Bi vacancy in TbBi2O4Br [P4/mmm] was studied in r²SCAN with HSE06 band edges (remark: further charges may be stable), where its ZPL (e⁻ capture at q = +1) equals 1.35 eV, its relaxation energy E_rel (electron capture, initial charge +1) equals 1.46 eV, its average phonon energy for electron capture in charge state +1 equals 88 meV and its classical barrier for electron capture by multiphonon emission at a center of charge +1 equals 0.00 eV.
Au on Ta's site in B-Ta2O5 [C2/c] was studied in hybrid DFT (HSE06), where its donor level (0/1+) above Ev equals 0.95 eV, its donor level (0/1+) below Ec equals 3.75 eV, its acceptor level (1-/0) above Ev equals 2.00 eV, its acceptor level (1-/0) below Ec equals 2.70 eV, its double acceptor level (2-/1-) above Ev equals 2.08 eV and its double acceptor level (2-/1-) below Ec equals 2.63 eV.
Within hybrid DFT (HSE06), a Si-on-N antisite in BaN10Si7 [Pc] (crystallographic site 2a located at 0.22, 0.16, 0.34) (remark: further charges may be stable) is found to have a triple donor level (2+/3+) above Ev of 0.53 eV, a triple donor level (2+/3+) below Ec of 4.74 eV, a double donor level (1+/2+) above Ev of 1.15 eV, a double donor level (1+/2+) below Ec of 4.13 eV, a donor level (0/1+) above Ev of 2.07 eV and a donor level (0/1+) below Ec of 3.21 eV.
A Nb vacancy in Au3NbTe4 [P-43m] (in the growth environment that most promotes this defect) was studied in r²SCAN+rVV10 with HSE06 band edges (remark: further charges may be stable), where its energy of formation for net charge -5 with the electron chemical potential at the VBM equals 6.50 eV.
Li substituting for Cd in zincblende CdS was studied in hybrid DFT (HSE06), where its transition level (1-/1+) above Ev equals 0.46 eV and its transition level (1-/1+) below Ec equals 1.65 eV.
Within DFT (r2SCAN), the (100) surface of Cu2SiSe2S [Cmc21] (ending in Se over Cu, from the bulk band edges) is found to have an electron affinity χ of 3.76 eV.
The (100) surface of spinel N4Sn3 [Fd-3m] (outermost layer half a plane of Sn, subsurface 2 N, from the bulk band edges) was studied in hybrid DFT (HSE06), where its valence band maximum below the vacuum level equals 6.20 eV. When N4Sn3 (Fd-3m) is measured, the ionisation energy is 5.9 eV (film).
Within DFT (r2SCAN), the (100) surface of Ge3Pt2 [Pnma] (outermost layer half a plane of Pt, subsurface Ge, Ge and Pt) is found to have a workfunction of 4.59 eV.
H interstitial migration in zircon-type O4SiZr (charge state +1) was studied in DFT (r2SCAN), where its migration barrier height along [0 0 1] equals 0.38 eV and its upper bound to the energy barrier for migration in three dimensions equals 0.77 eV.
An interstitial H atom in diopside-type CaGe2MgO6 was studied in r²SCAN with HSE06 band edges, where its transition level (1-/1+) above Ev equals 4.16 eV and its transition level (1-/1+) below Ec equals 1.01 eV.
An O vacancy in BaO16Ta6 [Amm2] (2a site (0, 0, 0.19), most favorable growth conditions for the defect) was studied in r²SCAN with HSE06 band edges (remark: further charges may be stable; By its imaginary polar vibration the perfect crystal would distort at 0 K, and these numbers are for the undistorted form), where its energy of formation for net charge +2 with the electron chemical potential at the VBM equals -4.73 eV.
Within DFT (r2SCAN), the (010) surface of Al2GeO5 [Cmcm] (outermost layer 2 O, subsurface 2 Al, from the bulk band edges) is found to have an electron affinity χ of 3.84 eV.
Interstitial Bi in Bi3O7Ta [P-1] (in the growth environment that most promotes this defect) was studied in r²SCAN with HSE06 band edges (remark: further charges may be stable), where its midgap formation energy equals 2.30 eV.
A neutral Ta vacancy in N6Ta5 [P63/mcm] (under Ta-rich growth conditions, lattice site 4d (1/3, 2/3, 0)) was studied in DFT (r2SCAN), where its ΔEf without atomic relaxation equals 2.25 eV and its ΔM_tot equals 0.0 μ_B.
Within DFT (r2SCAN), a neutral Ba vacancy in BaIn9Ir2 [P6/mmm] (Ba-rich regime) is found to have a ΔEf of 2.30 eV.
Within r²SCAN+rVV10, the (001) surface of SbSe3Sn [P21/m] (outermost layer 2 Se, subsurface Sb) is found to have a workfunction of 5.22 eV.
Within r²SCAN+rVV10, BiBr8Hg2Tl [P-1] is found to have a volume per atom of 33.7 A^3/atom.
Within DFT (r2SCAN), a neutral Ba vacancy in Ba2FN [R-3m] (Ba-rich regime) is found to have a ΔEf of 2.93 eV.
A N–S defect pair (N(i)–S(O)) in m-HfO2 was studied in PBE0 (remark: S_O–N_i(+8) may not be converged; S_O–N_i can rearrange into a lower defect; the host may rearrange around S_O(+6); S_O(+6) may not be converged; N_i can rearrange into a lower defect; a level of S_O–N_i may be missing), where its E_bind for S(O)[6+] + N(i)[2+] -> (S(O)–N(i))[8+] (energy released on pairing) equals -1.82 eV.
F substituting for O in alpha-La2O6W (2a site (0, 0.01, 0.54), most favorable growth conditions for the defect) was studied in r²SCAN with HSE06 band edges (remark: further charges may be stable), where its midgap formation energy equals -1.25 eV.
Within hybrid DFT (HSE06), the (100) surface of BaO8P2V [C2/m] (outermost layer O, subsurface O, from the bulk band edges) is found to have an electron affinity χ of 5.78 eV.
Within r²SCAN with HSE06 band edges, Al substituting for Mg in MgO5Sn2 [Cmcm] (in the growth environment that most promotes this defect) is found to have a midgap formation energy of -0.56 eV.
Within r²SCAN+rVV10 with HSE06 band edges, an interstitial H atom in wurtzite InSb is found to have a donor level (0/1+) above Ev of 0.37 eV and a donor level (0/1+) below Ec of 0.00 eV.
Within hybrid DFT (HSE06), the (011) surface of B-type AlP3O9 [P21/c] (ending in AlO3 over P, from the bulk band edges) is found to have a valence band maximum below the vacuum level of 9.48 eV.